| crystal | space group | system | lab value | functional | volume [Å³ per atom] |
|---|---|---|---|---|---|
| tetragonal Zr8AgAuGa2 | P422, no. 89 | - | - | PBEsol | 20.1 |
| tetragonal NbRhIr2 | P4/mmm, no. 123 | - | - | HSE06 | 14.5 |
| C15 NbCr2 | Fd-3m | - | volume 14.13 Å³/atom (diffraction) | r2SCAN | 13.8 |
| Ti2Al5Ag | Amm2 | - | - | r2SCAN | 15.8 |
| Hf4AlP | I422 | - | - | PBEsol | 18.3 |
| orthorhombic IrRh | Pmmn, no. 59 | - | - | BEEF-vdW | 14.4 |
| KSnSe3 | P-1 | - | - | PBEsol | 31.0 |
| trigonal MgZn3Se2Te2 | P3m1, no. 156 | external pressure of 4 GPa | - | PBEsol+U+D3(BJ)+SOC | 23.9 |
| YZrPt4Al2 | P-6m2 | - | - | PET-OMat-S (machine-learned potential) | 18.2 |
| hexagonal V4InZnC2 | P-6m2, no. 187 | - | - | BEEF-vdW | 12.8 |
| CuGeP2 | I-42d | -1% biaxial strain in the (001) plane | - | LDA | 17.9 |
| trigonal NbWSSe3 | P3m1, no. 156 | external pressure of 8 GPa | - | rev-vdW-DF2 | 18.6 |
| monoclinic Cs4Pt2S2TeSe | Cm, no. 8 | - | - | LDA | 29.7 |
| Sr3Bi2Se6 | R-3m | -1% uniaxial strain along [1-100] | - | r2SCAN+D3(BJ)-ATM | 29.8 |
| trigonal K3ClBr2 | P-3m1, no. 164 | - | - | PBEsol | 33.5 |
| tetragonal Fr2RhF5 | P4/mmm, no. 123 | (001) biaxial strain, ε = -1% | - | r2SCAN | 22.8 |